Computed values

Q: What does DFT-PBEsol give for InMgCl5 in Immm?
A: The V/N is 26.7 Å³/atom.

Task: estimate the MS1 result for PbRaCl6 in R-3.
Answer: enthalpy of formation -1.38 eV per atom

Task: estimate the DFT (LDA) result for Zr3HfSe6Te2 in P3m1.
Answer: calculated E_gap 0.00 eV

Q: What does v2-sregTM give for SnAuMn2S4 in I-42m?
A: The magnetization M is 0.00 Bohr magnetons per atom.

Task: estimate the rev-vdW-DF2 result for Ca2MgPt4Ge3 in P-4m2.
Answer: electronic DOS in a window of about ±0.2 eV centered on the Fermi energy 0.598 states/eV per atom

Task: estimate the PET-OMAD-S (machine-learned potential) result for RhCoRu6Sc8 in Cmmm (uniaxial strain ∥ [010]: +1.5%).
Answer: ΔE vs. the undeformed cell 2.079 meV/atom and uniaxial stress (+ tensile, − compressive) 2.806 GPa

Q: What does DFT-r2SCAN give for AlGaIn2N4 in Imm2 ((001)-plane biaxial strain: +2%)?
A: The V/N is 13.5 Å³/atom.

Q: What does MACE-MPA-0 (machine-learned potential) give for Ni2RuInC in P4/mmm?
A: The modulus of rigidity (Hill average) is 62.50 GPa, the polycrystalline Young's modulus (Hill) is 167.4 GPa, the elastic stiffness c11 is 261.2 GPa, the elastic stiffness c12 is 124.8 GPa, the elastic stiffness c13 is 120.0 GPa and the elastic stiffness c33 is 313.2 GPa.

Q: What does AM05 give for SrLaCu2Al12 in I4/mmm?
A: The electronic DOS in a window of about ±0.4 eV centered on the Fermi energy is 0.294 states/eV per atom.

Task: estimate the DFT-r2SCAN result for Na2SiSe3 in Cmc21 (+1% biaxial strain in the (001) plane) (remark: doubtful).
Answer: conduction-band effective mass 0.34 mₑ

Task: estimate the HSE06+D3(BJ) result for MoV2Se6 in P-1 (P-1 atomic arrangement).
Answer: electronic DOS in a window of about ±0.4 eV centered on the Fermi energy 0.283 states/eV per atom

Task: estimate the DFT-r2SCAN result for NbTaAsO7F in Amm2.
Answer: enthalpy of formation -2.47 eV per atom

Q: What does DFT-r2SCAN give for GaCo4Mg3 in P4/mmm (remark: doubtful: it relaxed to a cell whose proportions differ from the given one's by over 8%; without LO-TO splitting)?
A: The highest optical phonon frequency at Γ is 318 cm⁻¹.

Q: What does rMS-RPBEl give for Ta2NbB6 in R-3m?
A: The V/N is 9.2 Å³/atom.

Task: estimate the DFT-HSE06 result for grumiplucite (HgBi2S4) in C2/m.
Answer: calculated min. direct gap 2.063 eV
As measured, it has a band gap of 1.41 eV (powder, diffuse reflectance).

Q: What does DFT-HSE06 give for Ti2Hf3Se7Te3 in P3m1?
A: The calculated E_gap is 0.00 eV.

Task: estimate the vdW-DF-C09 result for La2GeBr2 in P-3m1 (remark: without LO-TO splitting).
Answer: highest optical phonon frequency at Γ 185 cm⁻¹

Task: estimate the optB86b-vdW result for MgZnSe2 in I-42d.
Answer: V/N 24.7 Å³/atom

Task: estimate the rVV10 result for C2I4O2Pt2 in C2/c ((010)-plane biaxial strain: -0.8%) (remark: doubtful).
Answer: hole effective mass (harmonic mean over directions) 1.952 mₑ

Q: What does PET-OMat-S (machine-learned potential) give for Pt2Si3 in P63/mmc?
A: The V/N is 16.3 Å³/atom.

Q: What does DFT (LDA) give for Bi2Mn6P in P-62m?
A: The magnetization M is 1.93 Bohr magnetons per atom.

Q: What does rev-vdW-DF2 give for TaZrHfSe6 in R3?
A: The enthalpy of formation is -1.15 eV per atom.

Q: What does mBEEF give for RaAg2SiSe4 in I222 (remark: doubtful: it includes the strain energy of another functional's geometry)?
A: The enthalpy of formation is -0.86 eV per atom.

Task: estimate the DFT-PBEsol result for CuRh5Al9 in R3.
Answer: electronic DOS in a window of about ±0.4 eV centered on the Fermi energy 0.433 states/eV per atom